{"formula": "CaInO2Cl", "sg": "C2/m", "xc": "HISS", "calculated widest DOS gap near the Fermi level E_F [eV]": 5.294, "calculated energy of the lowest unoccupied state relative to the highest occupied state [eV]": 5.294}
{"formula": "ScAg2CoF7", "sg": "Imma, no. 74", "case": "calcium replacing scandium, 1 in 4", "xc": "HISS", "remark": "not the ground state", "calculated widest DOS gap near the Fermi level E_F [eV]": 3.659, "total spin moment m_s of the cell [μ_B]": 13, "maximum spin magnetic moment on a single atom [μ_B]": 2.915}
{"formula": "B1 PbSe", "case": "tantalum replacing lead, 1 in 16", "xc": "vdW-DF-cx", "remark": "doubtful: the moment doesn't fit the electron count, so bands are partly filled on this k-mesh", "calculated widest DOS gap near the Fermi level E_F [eV]": 0.660, "calculated energy of the lowest unoccupied state relative to the highest occupied state [eV]": 0.000, "experiment": "undoped PbSe (Fm-3m): band gap = 0.27 eV (powder, diffuse reflectance)"}
{"formula": "delafossite YCuO2", "sg": "R-3m, no. 166", "case": "antimony replacing copper, 1 in 7", "xc": "SCAN+rVV10", "calculated widest DOS gap near the Fermi level E_F [eV]": 1.146, "calculated energy of the lowest unoccupied state relative to the highest occupied state [eV]": 0.399, "experiment": "undoped YCuO2 (phase not stated): optical gap = 3.5 eV"}
{"formula": "wurtz-stannite MgCu2SiS4", "case": "palladium replacing silicon, 1 in 4", "xc": "TM", "calculated widest DOS gap near the Fermi level E_F [eV]": 1.342, "calculated energy of the lowest unoccupied state relative to the highest occupied state [eV]": 0.136, "experiment": "undoped MgCu2SiS4 (orthorhombic, Pmn21): band gap = 3.2 eV"}
{"formula": "SrFeO6I", "sg": "P312, no. 149", "case": "chlorine replacing iodine, 1 in 6", "xc": "r2SCAN+rVV10", "remark": "not the ground state", "calculated widest DOS gap near the Fermi level E_F [eV]": 0.925, "calculated energy of the lowest unoccupied state relative to the highest occupied state [eV]": 0.925}
{"formula": "Sb6S2Te7", "sg": "C2/m", "xc": "HSE06 hybrid DFT", "calculated widest DOS gap near the Fermi level E_F [eV]": 0.585, "calculated energy of the lowest unoccupied state relative to the highest occupied state [eV]": 0.585}
{"formula": "CsYZnSe3", "sg": "Cmcm, no. 63", "xc": "AK13", "calculated widest DOS gap near the Fermi level E_F [eV]": 3.259, "calculated energy of the lowest unoccupied state relative to the highest occupied state [eV]": 3.259, "experiment": "band gap = 2.29 eV ((001) face, optical)"}
{"formula": "2H-WS2", "xc": "rev-vdW-DF2", "calculated widest DOS gap near the Fermi level E_F [eV]": 0.961, "calculated energy of the lowest unoccupied state relative to the highest occupied state [eV]": 0.961, "experiment": "band gap = 1.32 eV (indirect, bulk)"}
{"formula": "Ga2SeS", "sg": "Cm", "case": "neutral Se vacancy (site 3 of 3), 36-atom cell", "xc": "SOGGA11-X", "calculated widest DOS gap near the Fermi level E_F [eV]": 2.908, "calculated energy of the lowest unoccupied state relative to the highest occupied state [eV]": 2.908}
{"formula": "SnGe5", "sg": "P21, no. 4", "case": "neutral hydrogen at an interstitial site, 24-atom cell", "xc": "TPSS", "calculated widest DOS gap near the Fermi level E_F [eV]": 0.208, "calculated energy of the lowest unoccupied state relative to the highest occupied state [eV]": 0.000}
{"formula": "In2GaAl4P7", "sg": "Imm2, no. 44", "xc": "HSE06 hybrid DFT", "calculated widest DOS gap near the Fermi level E_F [eV]": 2.032, "calculated energy of the lowest unoccupied state relative to the highest occupied state [eV]": 2.032}
{"formula": "NaLa2TlTe4", "sg": "P2/m", "case": "Co substituting for Tl, 1 in 4", "xc": "HSE06 hybrid DFT", "calculated widest DOS gap near the Fermi level E_F [eV]": 1.687, "calculated energy of the lowest unoccupied state relative to the highest occupied state [eV]": 1.687, "total spin moment m_s of the cell [μ_B]": 2, "maximum spin magnetic moment on a single atom [μ_B]": 1.919}
{"formula": "ceria (CeO2)", "xc": "HSE06 hybrid DFT", "calculated widest DOS gap near the Fermi level E_F [eV]": 3.618, "calculated energy of the lowest unoccupied state relative to the highest occupied state [eV]": 3.618, "experiment": "band gap = 3.2 eV (bulk)"}
{"formula": "rhombohedral LaAlO3", "sg": "R-3c, no. 167", "case": "ruthenium replacing aluminum, 12.5% Ru", "xc": "HSE06 hybrid DFT", "remark": "doubtful", "calculated widest DOS gap near the Fermi level E_F [eV]": 2.182, "experiment": "undoped LaAlO3 (R-3c): band gap = 5.6 eV (single crystal, optical measurement)"}
{"formula": "Ba4Ta2O9", "sg": "P63/m", "xc": "HISS", "calculated widest DOS gap near the Fermi level E_F [eV]": 6.379, "calculated energy of the lowest unoccupied state relative to the highest occupied state [eV]": 6.379}
{"formula": "CdZn7S8", "sg": "Pm", "case": "Se substituting for S (site 6 of 8), 1 in 16", "xc": "DFT-LDA", "calculated widest DOS gap near the Fermi level E_F [eV]": 1.517, "calculated energy of the lowest unoccupied state relative to the highest occupied state [eV]": 1.517}
{"formula": "LiLa2FeO6", "sg": "R-3, no. 148", "xc": "MS0", "remark": "not the ground state", "calculated widest DOS gap near the Fermi level E_F [eV]": 1.116, "calculated energy of the lowest unoccupied state relative to the highest occupied state [eV]": 1.116}
{"formula": "Cs6Tl3Ti3Br16Cl2", "sg": "Cm, no. 8", "case": "middle pair", "xc": "HSE06 hybrid DFT", "remark": "doubtful", "calculated widest DOS gap near the Fermi level E_F [eV]": 2.630}
{"formula": "Sb2Se2Te", "sg": "R-3m, no. 166", "xc": "DFT-LDA", "calculated widest DOS gap near the Fermi level E_F [eV]": 0.341, "calculated energy of the lowest unoccupied state relative to the highest occupied state [eV]": 0.341}
{"formula": "Ti3SiO8", "sg": "Pm, no. 6", "xc": "r2SCAN50", "calculated widest DOS gap near the Fermi level E_F [eV]": 7.853, "calculated energy of the lowest unoccupied state relative to the highest occupied state [eV]": 7.853}
{"formula": "corundum-type In2O3", "sg": "R-3c, no. 167", "case": "gold replacing indium, 6.25% Au", "xc": "HSE06 hybrid DFT", "calculated widest DOS gap near the Fermi level E_F [eV]": 1.612, "calculated energy of the lowest unoccupied state relative to the highest occupied state [eV]": 1.612, "total spin moment m_s of the cell [μ_B]": 2, "maximum spin magnetic moment on a single atom [μ_B]": 0.943, "experiment": "undoped In2O3 (corundum type, R-3c): band gap = 3.0 eV (approximate)"}
{"formula": "TeO2", "sg": "P212121, no. 19", "case": "nickel replacing tellurium, 25% Ni", "xc": "HSE06 hybrid DFT", "calculated widest DOS gap near the Fermi level E_F [eV]": 2.167, "calculated energy of the lowest unoccupied state relative to the highest occupied state [eV]": 2.167, "total spin moment m_s of the cell [μ_B]": 2, "maximum spin magnetic moment on a single atom [μ_B]": 1.727, "experiment": "undoped TeO2 (amorphous): optical gap = 3.37 eV"}
{"formula": "CaMoO4", "sg": "C2/m, no. 12", "case": "tungsten replacing molybdenum (site 1 of 2), 12.5% W", "xc": "r2SCAN meta-GGA", "remark": "doubtful: the cell isn't fully relaxed", "calculated widest DOS gap near the Fermi level E_F [eV]": 4.452, "calculated energy of the lowest unoccupied state relative to the highest occupied state [eV]": 4.452, "experiment": "undoped CaMoO4 (tetragonal scheelite, I41/a): band gap = 4.5 eV (single crystal, optical absorption)"}
{"formula": "GaAlN2", "sg": "P4/nmm, no. 129", "xc": "PBEsol+D3(BJ)", "calculated widest DOS gap near the Fermi level E_F [eV]": 2.031, "calculated energy of the lowest unoccupied state relative to the highest occupied state [eV]": 2.031}
{"formula": "AgIn2SbTe2", "sg": "Cm, no. 8", "xc": "HSE06 hybrid DFT", "calculated widest DOS gap near the Fermi level E_F [eV]": 0.437, "calculated energy of the lowest unoccupied state relative to the highest occupied state [eV]": 0.437}
{"formula": "Mg2Pb5Se7", "sg": "P-1, no. 2", "xc": "HISS+SOC", "calculated widest DOS gap near the Fermi level E_F [eV]": 0.685, "calculated energy of the lowest unoccupied state relative to the highest occupied state [eV]": 0.685}
{"formula": "LiCd2InTe4", "sg": "I-42m, no. 121", "xc": "mBEEF", "calculated widest DOS gap near the Fermi level E_F [eV]": 1.578, "calculated energy of the lowest unoccupied state relative to the highest occupied state [eV]": 1.578}
{"formula": "AsS", "sg": "P212121, no. 19", "xc": "HSE06+D3(BJ)", "calculated widest DOS gap near the Fermi level E_F [eV]": 2.480, "calculated energy of the lowest unoccupied state relative to the highest occupied state [eV]": 2.480, "experiment": "AsS (α-realgar, P21/c): band gap = 2.4 eV"}
{"formula": "alpha-Mg2C3", "case": "rhenium replacing magnesium, 4.17% Re", "xc": "HISS", "calculated widest DOS gap near the Fermi level E_F [eV]": 1.507, "calculated energy of the lowest unoccupied state relative to the highest occupied state [eV]": 1.507, "total spin moment m_s of the cell [μ_B]": 1, "maximum spin magnetic moment on a single atom [μ_B]": 0.449}
{"formula": "CaF2", "sg": "Pnma, no. 62", "xc": "HSE06 hybrid DFT", "calculated widest DOS gap near the Fermi level E_F [eV]": 9.966, "calculated energy of the lowest unoccupied state relative to the highest occupied state [eV]": 9.966, "experiment": "CaF2 (fluorite, Fm-3m): band gap = 12.2 eV (low temperature)"}
{"formula": "Pb5SnTe6", "sg": "P2/m, no. 10", "xc": "HSEsol", "calculated widest DOS gap near the Fermi level E_F [eV]": 0.835, "calculated energy of the lowest unoccupied state relative to the highest occupied state [eV]": 0.835}